Simulation summary

* MoCoRh5Ga in Pmmm: r2SCAN volume 13.4 Å³/atom
* NaLaOsH6 in F-43m: r2SCAN volume 10.9 Å³/atom
* ScZrIn in I4mm: r2SCAN volume 23.0 Å³/atom
* 33R-SiC in R3m, +1.5% biaxial strain in the (0001) plane: SG4 volume 10.5 Å³/atom; vs experiment: unstrained SiC (P3m1): volume = 10.34 Å³/atom (diffraction)
* CsClF6 in R-3m: LDA volume 15.8 Å³/atom
* Ga2AlB2N5 in R3m: rVV10 volume 9.4 Å³/atom
* Zn2Hg4Se5Te in P3m1, biaxial ε_∥ = +3%, (10-10) plane: HISS volume 28.5 Å³/atom
* ZrRhPdAu in Pmmm: BEEF-vdW volume 16.9 Å³/atom
* CaLaNi2Si4 in Amm2, pressurized to 6 GPa: OFR2 volume 16.3 Å³/atom
* NaZr2BiTe2 in R-3m, pressurized to 4.5 GPa: rMS-RPBEl volume 26.1 Å³/atom
* AgGaSn2 in P4/mmm: PBEsol volume 21.7 Å³/atom
* Ta2NbC2Si in I4mm: HSE06 volume 13.9 Å³/atom
* InGa3As4 in Pmm2: HSE06 volume 24.2 Å³/atom
* TaNb2Sb3 in Imm2, at 3 GPa: r2SCAN volume 20.8 Å³/atom
* OsGa2 in I4/mmm: r2SCAN volume 14.1 Å³/atom
* TaTiMo2 in Cmmm: HISS volume 16.2 Å³/atom
* Zn4Bi2IBr in I-4: PBEsol volume 30.4 Å³/atom
* La2Ag2SbP in P-6m2: AM05 volume 23.8 Å³/atom
* LaInTe2 in Amm2: PET-OMAD-S (machine-learned potential) volume 30.5 Å³/atom
* Pd4Zn2GaSn in P4/mmm: r2SCAN+SOC volume 15.1 Å³/atom
* monoclinic Ag2CO3, pressurized to 5 GPa: LDA volume 10.9 Å³/atom; vs experiment: Ag2CO3 (P21/m) at ambient pressure: volume = 12.57 Å³/atom (diffraction)
* IrRhZnAl in F-43m, biaxial ε_∥ = -2.4%, (110) plane: optB88-vdW volume 13.3 Å³/atom
* PbSbO2Br in P21/m: AM05 volume 22.4 Å³/atom
* NaRhO2 in R3m: MACE-MPA-0 (machine-learned potential) volume 11.7 Å³/atom; vs experiment: NaRhO2 (R-3m): volume = 10.75 Å³/atom (diffraction)